Hf2NbSe6 (C2/m, #12) (at the lattice parameters of Hf2VSe6) was studied in HSE06+D3(BJ), where its electronic density of states near the Fermi level (within about 0.2 eV) equals 0.236 states/eV per atom.
Within MACE-MPA-0 (machine-learned potential), MnFePtNi (Imm2) is found to have a formation enthalpy of -0.2 eV atom⁻¹.
Mg2ZnHgTe4 (Amm2, #38) was studied in revM11, where its calculated band gap E_g equals 5.6 eV.
Within DFT (PBEsol), InFeGaF6 (C2, #5) (parallel (FM) spin order) (remark: doubtful) is found to have a lattice constant c of 5.794 Å.
Within hybrid DFT (HSE06), aluminum antimonide (Cmcm, #63) (remark: doubtful: it includes the strain energy of another functional's geometry) is found to have a formation enthalpy of 0.0 eV atom⁻¹. In the lab, AlSb (F-43m) shows a formation enthalpy of -50.4 kJ/mol.
Within DFT (r2SCAN), Mo3CrAl2C2 (P3m1) (remark: doubtful: two programs disagree under PBEsol) is found to have a spectral reflectance at 589 nm of 40.84 % and an imaginary part of the refractive index at 589 nm of 2.093.
Within hybrid DFT (HSE06), MgHg7Te8 (I-42m, #121) is found to have a calculated minimum direct band gap of 0.285 eV.
Within rev-vdW-DF2, TaPt2Ni (Pmmn, #59) is found to have an average volume per atom of 15 Å³/atom.
CsErCdTe3 (Cmcm, #63) was studied in DFT (PBEsol), where its cell length a equals 4.398 Å, its b lattice parameter equals 16.97 Å, its lattice constant c equals 11.58 Å, its mass per unit volume equals 6.114 g/cm^3, its mean nearest-neighbour distance equals 3.010 Å and its minimum first-shell distance around Cd equals 2.776 Å. Experimentally, it has a = 4.463, b = 16.812, c = 11.706 Å (293 K, diffraction, on the paper's own axes) and a density of 6.016 g/cm³ (orthorhombic, X-ray density).
MnCoSb3 (Cmmm, #65) was studied in rev-vdW-DF2, where its average volume per atom equals 21 Å³/atom.
Ta3N5 (Cmcm) was studied in DFT (r2SCAN), where its cell length a equals 3.880 Å, its b lattice parameter equals 10.28 Å, its lattice constant c equals 10.31 Å, its mass per unit volume equals 9.902 g/cm^3, its mean nearest-neighbour distance equals 1.998 Å and its minimum first-shell distance around Ta equals 1.951 Å. Experiment gives it a = 3.893, b = 10.264, c = 10.264 Å (diffraction, on the paper's own axes) and a density of 9.85 g/cm³.
Hf2NbTe6 (C2/m) was studied in BEEF-vdW, where its formation enthalpy equals -0.6 eV atom⁻¹.
B3N2P (Fmm2, #42) (pressure: 2 GPa) was studied in PBE0, where its calculated band gap E_g equals 1.7 eV.
Within DFT (PBEsol), Co3Ni (P-6m2) (+1% biaxial strain in the (0001) plane) is found to have a net magnetization of 1.4 μ_B/atom.
Within DFT (r2SCAN), Mg2Cd5S5Se2 (Cm) is found to have an average volume per atom of 26 Å³/atom.
TiCr2Pt9 (P4/mmm, #123) was studied in hybrid DFT (HSE06), where its net magnetization equals 0.6 μ_B/atom.
PbSnMgTe3 (C2, #5) was studied in DFT (r2SCAN), where its E_onset (α = 10 μm⁻¹) equals 1.342 eV, its spectral reflectance at 589 nm equals 56.52 %, its refractive index at a wavelength of 589 nm equals 5.542, its imaginary part of the refractive index at 589 nm equals 2.861, its refractive index at a wavelength of 193 nm equals 1.411 and its imaginary part of the refractive index at 193 nm equals 1.971.
Within DFT (PBEsol), Mn3CoFe6Ni6 (I4mm, #107) (-1.5% axial strain in the [001] direction) is found to have a cell length a of 4.892 Å, a lattice constant c of 14.52 Å, a mass per unit volume of 8.706 g/cm^3, a mean nearest-neighbour distance of 2.445 Å, a minimum first-shell distance around Mn of 2.446 Å and a longest Mn–neighbour distance in the first coordination sphere of 2.581 Å.
BaSrAu2Si2 (P-6m2) was studied in DFT (PBEsol), where its formation enthalpy equals -0.6 eV atom⁻¹.
TiTaO4 (P2/c, #13) was studied in optPBE-vdW (remark: doubtful: it includes the strain energy of another functional's geometry), where its formation enthalpy equals -3.1 eV atom⁻¹.
Within PET-OMAD-S (machine-learned potential), Ag3TlHfS4 (P-43m, #215) is found to have a softest optical mode frequency at q = 0 (negative if unstable) of 39.02 cm-1.
Sc3BiO (Pm-3m, #221) (at the lattice parameters of Sc3InO) was studied in DFT (LDA), where its calculated band gap E_g equals 0.0 eV.
ditantalum nitride (P-31m, #162) (+1.2% axial strain in the [1-100] direction) was studied in hybrid DFT (HSE06), where its average volume per atom equals 13 Å³/atom.
CsGeSbBr6 (P312) was studied in MACE-MPA-0 (machine-learned potential) (remark: without LO-TO splitting), where its top zone-centre optical mode equals 195 cm-1.
MgIn2GeN4 (I-42m, #121) was studied in TASK, where its direction-averaged hole mass m_h (harmonic mean) equals 0.405 m_e.
TaNb2Mo3 (P2/m, #10) ((001) in-plane biaxial strain of -1.5%) was studied in PET-MAD-S 1.6 (machine-learned potential), where its average volume per atom equals 17 Å³/atom.
Within DFT (r2SCAN), TaW3 (Immm, #71) ((100) in-plane biaxial strain of -3%) is found to have a cell length a of 3.282 Å, a b lattice parameter of 4.384 Å, a lattice constant c of 8.794 Å, a mass per unit volume of 19.23 g/cm^3, a mean nearest-neighbour distance of 2.727 Å and a minimum first-shell distance around W of 2.723 Å.
Within DFT (LDA), Sr2RhCdN (P4/mmm) is found to have an electronic density of states near the Fermi level (within about 0.2 eV) of 0.379 states/eV per atom.
Within PET-MAD-S 1.6+D3(BJ) (machine-learned potential), Ga2TeSe (P63mc, #186) is found to have an average volume per atom of 27 Å³/atom.
K3TaSeTe3 (R3m) (+0.5% uniaxial strain along [0001]) was studied in hybrid DFT (HSE06), where its average volume per atom equals 39 Å³/atom.
ScTaS4 (P2/m, #10) ((100) in-plane biaxial strain of +0.8%) was studied in HSE06+D3, where its calculated minimum direct band gap equals 0.942 eV, its strain energy per atom equals 1.276 meV/atom and its mean biaxial stress (tension positive) equals 1.281 GPa.
SnSi5N8 (F-43m, #216) was studied in DFT (r2SCAN), where its m_e* equals 0.46 m_e.